C15 Rh2Sm; r2SCAN0; a 7.500 Å; vs observed: a = 7.492 Å (MgCu2 type, Rh-rich)
cubic Laves phase GdRh2; vdW-DF3-opt2; mean atomic volume 18 Å^3/atom
hexagonal praseodymium(III) oxide; vdW-DF-cx; mean atomic volume 16 Å^3/atom; vs observed: Pr2O3 (P321): volume 15.40 Å³/atom (diffraction)
silver orthoperiodate in R-3c; r²SCAN; E_form -0.3 eV/atom
Ag in Fm-3m; rev-vdW-DF2; a 4.103 Å; vs observed: a = 4.085 Å
chalcopyrite silver gallium sulfide; revPBE (remark: the highest of several in any direction); LO(Γ) frequency 357 cm⁻¹
filled skutterudite EuOs4Sb12; B3LYP; mean atomic volume 25 Å^3/atom
zinc-blende indium antimonide in F-43m, on the r2SCAN+rVV10 structure; PBEsol-1/2; theoretical E_gap 0.5 eV; vs observed: band gap 0.18 eV (zincblende, 298 K)
trirutile cobalt antimonate; HSEsol; theoretical lowest direct bandgap 1.96 eV; vs observed: optical gap 1.82 eV (powder, UV-visible spectroscopy)
delafossite CuInO2 in R-3m; r2SCANh; E_form -1.4 eV/atom
K4Nb2S11 in Pca2_1; PBE+D3; a 13.079 Å; cell parameter along the b axis 7.382 Å; lattice parameter c 17.752 Å; vs observed: a = 13.107, b = 7.471, c = 17.966 Å (293 K, diffraction, on the paper's own axes)
cesium triborate in P2_12_12_1; B3LYP; theoretical E_gap 7.1 eV; vs observed: optical gap 7.42 eV (absorption edge)
lithium tetraborate in I4_1cd; r2SCANh; ε∞ 2.47
Bi6Cu3IS10 in Pnma; SCAN; theoretical E_gap 0.7 eV
cubic boron arsenide; HSEsol; theoretical lowest direct bandgap 4.11 eV; vs observed: smallest direct gap 4.12 eV (zinc blende, 300 K, spectroscopic ellipsometry)
WCl4 in C2/m; MACE-MPA-0 (a learned potential that was trained on PBE), at its own relaxed structure and not DFT's (remark: in space group Immm); mean atomic volume 29 Å^3/atom
cubic copper nitride; vdW-DF2; E_form 0.2 eV/atom; vs observed: formation enthalpy 75 kJ/mol (298 K)
A15 Ti3Ir in Pm-3n; SCAN; mean atomic volume 15 Å^3/atom; vs observed: volume 15.64 Å³/atom (diffraction)
C15 HfCo2 in Fd-3m; BEEF-vdW; mean atomic volume 14 Å^3/atom; vs observed: volume 13.68 Å³/atom (diffraction)
fluorite-type LuH2 in Fm-3m; optB86b-vdW; vL 4.32 km s⁻¹; transverse sound velocity 2.54 km s⁻¹; T_Debye 381 K; vs observed: Debye temperature 361 K
vacancy-ordered double perovskite cesium tellurium bromide; BLYP; E_form -1.1 eV/atom
orthorhombic strontium plumbate; r²SCAN; E_form -1.9 eV/atom; vs observed: formation enthalpy -949.4 kJ/mol (powder, 298.15 K, isoperibol solution calorimetry in 6M HCl)
AlNTi2 in P6_3/mmc; r2SCAN+D3; a 2.960 Å; lattice parameter c 13.549 Å; vs observed: a = 2.999, c = 13.65 Å
pseudo-hollandite Cr5Se8Tl; HSE06+D3 (remark: D3 may have made this false); a 18.563 Å; cell parameter along the b axis 3.638 Å; lattice parameter c 8.980 Å; β angle 104.48 °; vs observed: a = 18.699, b = 3.594, c = 8.942 Å (diffraction, on the paper's own axes)
InNi2Ti in Fm-3m; r2SCAN+D4; Ni spin moment 0.00 Bohr magnetons; Ti spin moment 0.00 Bohr magnetons
ScNi2 in Fd-3m; revPBE+D3; mean atomic volume 13 Å^3/atom; vs observed: volume 13.84 Å³/atom (diffraction)
NaCaB5O6(OH)6·5H2O in P-1; r²SCAN; mean atomic volume 8 Å^3/atom; vs observed: volume 8.61 Å³/atom (diffraction)
Pd in Fm-3m; rVV10; K0 159 GPa; vs observed: bulk modulus 190.9 GPa (fcc)
rock-salt thulium monotelluride in Fm-3m, 4f electrons in the valence; LDA; c33 143 GPa; c44 21.6 GPa; c66 21.6 GPa; vs observed: C44 18.6 GPa (single crystal, 300 K)
Al2Co3O12Si3 garnet; r2SCANh; theoretical lowest direct bandgap 4.10 eV
La3S4 in I-43d; r2SCAN0; mean atomic volume 24 Å^3/atom; vs observed: volume 23.76 Å³/atom (diffraction)
hafnium indium carbide MAX phase in P6_3/mmc; r2SCAN0; E_form -0.9 eV/atom